| formula | space group | system | theory | remark | result | observed |
|---|---|---|---|---|---|---|
| rhombohedral Y$_3$N$_2$ | R-3m, #166 | - | PBEsol | doubtful: the cell is unstable against strain in DFT | elastic stiffness c11 210.3 GPa; elastic stiffness c12 66.58 GPa; elastic stiffness c13 35.23 GPa; elastic stiffness c33 180.2 GPa; elastic stiffness c44 -20.32 GPa | - |
| Sb2SSe2 | P-3m1 | - | rev-vdW-DF2 | - | V/N 26.7 Å^3/atom | - |
| vacancy-ordered double perovskite Cs2SnCl6 | Fm-3m | - | PBEsol | - | V/N 30.6 Å^3/atom | volume = 30.77 Å³/atom (diffraction) |
| 6H-ZnS | P63mc | +3% uniaxial strain along [11-20], other dimensions held | PBEsol | - | hole effective mass m$_h$* harmonically averaged over directions 0.386 m0; strain energy 6.177 meV/atom; uniaxial stress (tension positive) 3.596 GPa | unstrained ZnS (phase not stated): hole mass = 0.59 m_e |
| tetragonal Li$_3$Hg$_2$In$_3$Se$_8$ | P-4, #81 | - | SCAN | doubtful: it includes the strain energy of another functional's geometry | E$_f$ -0.80 eV atom⁻¹ | - |
| triclinic C$_4$H$_8$N$_{10}$O$_8$ | P-1, #2 | - | r2SCAN+D3(BJ) | - | V/N 9.5 Å^3/atom | volume = 9.79 Å³/atom (296 K, diffraction) |
| Rh | Fm-3m | +2.4% uniaxial strain along [111] | GFN1-xTB (tight binding) | - | V/N 14.4 Å^3/atom | unstrained Rh (Fm-3m): volume = 13.75 Å³/atom (diffraction) |
| triclinic C$_5$H$_6$N$_2$O$_4$ | P-1, #2 | +1% equibiaxial strain in (010) | r2SCAN+D3(BJ) | - | computed bandgap 3.57 eV | - |
| D022-type Ni$_3$Al | - | - | SCAN | - | density of states N(E) averaged over approximately E$_F$ ± 0.2 eV 1.284 states/eV per atom; average Fermi velocity 1.799 10⁵ m/s | - |
| rhombohedral ScZr$_2$Rh$_4$Zn | R-3m, #166 | +3% equibiaxial strain in (11-20), other strain components zero | PBEsol | - | computed bandgap 0.00 eV | - |
| orthorhombic ordered W$_{0.5}$Mo$_{0.5}$ | Cmm2, #35 | +3% equibiaxial strain in (001) | WC | - | V/N 16.2 Å^3/atom | - |
| monoclinic GaAl$_3$As$_2$P$_2$ | Pm, #6 | uniaxial strain ∥ [010]: -4.5%, transverse dimensions constant | PBEsol | - | strain energy 21.33 meV/atom; uniaxial stress (tension positive) -7.267 GPa | - |
| triclinic C$_{12}$H$_8$Br$_2$CuN$_4$ | P-1, #2 | - | HSE06+D3(BJ) | doubtful: it includes the strain energy of another functional's geometry | E$_f$ 0.01 eV atom⁻¹ | - |
| YbAsO4 | I41/amd | -3% uniaxial strain along [001] | PBEsol | 4f levels left out | hole effective mass m$_h$* harmonically averaged over directions 2.536 m0; strain energy 10.91 meV/atom; uniaxial stress (tension positive) -9.293 GPa | - |
| GeRuSi | Pnma | - | r2SCAN | - | E$_f$ -0.24 eV atom⁻¹ | - |
| rhombohedral Sb$_2$Sc$_2$Se$_3$Te$_3$ | R3m, #160 | - | rev-vdW-DF2 | - | computed bandgap 0.27 eV | - |
| zircon-type BiVO$_4$ | - | - | r2SCAN | - | cell length a 7.309 Å; unit-cell edge length c 6.454 Å; D$_{calc}$ 6.240 g/cm³; average nearest-neighbor distance 1.829 Å | a = 7.303, c = 6.458 Å (dreyerite, zircon type), density = 6.25 g/cm³ (dreyerite, X-ray) |
| rhombohedral Ti$_3$FeTe$_6$ | R-3, #148 | - | HISS | - | computed bandgap 0.00 eV | - |
| trigonal B$_6$PBi$_3$Sb$_2$ | P3m1, #156 | under uniaxial strain of +0.8% in the [1-100] direction | PBEsol | - | V/N 18.1 Å^3/atom | - |
| monoclinic Au$_8$Zn$_2$Al | C2/m, #12 | -3% equibiaxial strain in (100) | HSE06 | - | computed bandgap 0.00 eV | - |
| tetragonal K$_2$MgCl$_2$I$_2$ | I4/mmm, #139 | at p = 0.5 GPa | HSE06 | - | V/N 31.7 Å^3/atom | - |
| tetragonal Al$_2$CS | I-42d, #122 | - | HSEsol | - | computed min. direct gap 2.419 eV; hole effective mass m$_h$* harmonically averaged over directions 0.495 m0 | - |
| tetragonal Ti$_5$Ni$_4$Pt | P4/mmm, #123 | - | r2SCAN+rVV10 | - | E$_f$ -0.45 eV atom⁻¹ | - |
| Hf2Al | Cmcm | - | HSE06 | - | lowest zone-centre optic mode frequency (negative when imaginary) 74.67 cm^-1 | - |